First-principles data

Task: estimate the DFT (r2SCAN) result for spinel GeMg2O4.
Answer: volume 10.0 Å³/atom
Experiment gives it a volume of 10.01 Å³/atom (diffraction).